Computed values

compound	space group	system	theory	remark	result	measured
HfSnO3	Pnma	-	r²SCAN	-	volume per atom 14.2 Å³ per atom	-
LiScBr4	P2	-	r²SCAN+rVV10	-	calculated density 3.90 g/cc; signed distance to the hull of all other phases (positive above) 19 meV per atom; cohesive energy 3.82 eV/atom	-
Rh2MoO6	P2	-	r²SCAN	-	calculated density 7.00 g/cc; signed distance to the hull of all other phases (positive above) 25 meV per atom; cohesive energy 5.13 eV/atom	-
Rb4Cr3Cl10	I4/mmm	-	r²SCAN+U+rVV10	-	calculated density 3.23 g/cc; signed distance to the hull of all other phases (positive above) 3 meV per atom; electronic DOS g(EF) 0.13 per eV per atom	-
Ni2CoCl6	P-31m	-	PBE	-	calculated density 3.00 g/cc; signed distance to the hull of all other phases (positive above) 3 meV per atom; cohesive energy 3.22 eV/atom	-
galena (PbS)	Fm-3m	-	HSEsol	-	calculated energy band gap 0.60 eV	band gap = 0.42 eV (NaCl type)
TaCr2B4P	P-6m2	-	r²SCAN	-	net magnetization 0.00 μ_B/atom	-
CsTcO(OH)F2	Pbcm	-	r²SCAN	-	volume per atom 14.2 Å³ per atom	-
CdV2O4	Fd-3m	-	PBE	-	net magnetization 0.00 μ_B/atom	-
KNa5O3	P21/m	-	PBE	-	formation energy -1.14 eV/atom	-
molybdenum(VI) oxide (MoO3)	P4/ncc	-	r²SCAN+U	-	formation energy -1.88 eV/atom	MoO3 (molybdite, Pnma): formation enthalpy = -745.2 kJ/mol, or -1.931 eV/atom (298 K)
Na2CaFe2O5	P-1	-	r²SCAN+U	-	formation energy -2.04 eV/atom	-
C5H7S2Cl	Pnma	-	r²SCAN+D4	-	net magnetization 0.00 μ_B/atom	-
MnOsO4	P21/c	-	r²SCAN+U	-	maximum local magnetic moment 3.65 Bohr magnetons; net magnetization 0.56 T; magnitude of the spin polarization at the Fermi level 38 %; energy advantage of parallel spin alignment over the best alternative arrangement 30 meV per magnetic atom	-
BaCaSnS4	Ama2	-	PBE	-	volume per atom 28.4 Å³ per atom	-
CsCrI3	Pbcn	-	r²SCAN+rVV10	-	volume per atom 38.8 Å³ per atom	-
TlMnCl4	R-3	-	r²SCAN	-	net magnetization 0.67 μ_B/atom	-
HgPd2Te3	P-3m1	-	r²SCAN+rVV10	-	net magnetization 0.00 μ_B/atom	-
Gd2Ni2Sn	Immm	-	r²SCAN	-	formation energy -0.55 eV/atom	-
ZnBeGe2N4	Pmm2	-	r²SCANh	-	calculated minimum direct band gap 3.26 eV; calculated density 5.65 g/cc	-
HgFeF6	P-1	-	r²SCAN+U+rVV10	-	calculated density 5.77 g/cc; signed distance to the hull of all other phases (positive above) 29 meV per atom	-
potassium plumbate (K2PbO3)	P63/mcm	-	r²SCAN	-	volume per atom 16.2 Å³ per atom	volume = 15.87 Å³/atom (diffraction)
Ta4FeP	P4/mcc	spin-restricted	r²SCAN	-	bulk elastic modulus 231 GPa	-
Sr3CrO5	Pmmm	-	r²SCAN+U+rVV10	-	volume per atom 13.8 Å³ per atom	-
LiAlVO4	Imma	-	r²SCAN	-	net magnetization 0.00 μ_B/atom	-
CuNbS2	P63mc	-	PBE	-	calculated density 5.53 g/cc; signed distance to the hull of all other phases (positive above) 2 meV per atom; cohesive energy 5.00 eV/atom; electronic DOS g(EF) 0.04 per eV per atom	-
Cs2CrI4	P21/m	-	r²SCAN+rVV10	the magnetic order is undecided	maximum local magnetic moment 3.58 Bohr magnetons; net magnetization 0.14 T; energy advantage of parallel spin alignment over the best alternative arrangement 0.0 meV per magnetic atom	-
Li2SrGeS4	I-42m	-	r²SCAN	-	calculated density 2.98 g/cc; signed distance to the hull of all other phases (positive above) -40 meV per atom; cohesive energy 4.02 eV/atom	density = 3.027 g/cm³ (tetragonal, X-ray density)
V2IrN	P-6m2	-	r²SCAN	-	maximum local magnetic moment 0.57 Bohr magnetons; net magnetization 0.00 T; magnitude of the spin polarization at the Fermi level 0.0 %; energy advantage of parallel spin alignment over the best alternative arrangement -11 meV per magnetic atom	-
Na2NiSiO4	Pc	-	r²SCAN+U	-	volume per atom 12.6 Å³ per atom	-
barium dititanate (BaTi2O5)	C2	-	r²SCAN	-	net magnetization 0.00 μ_B/atom	-
SrCrO2	Cmcm	-	r²SCAN+U	-	calculated minimum direct band gap 1.39 eV	-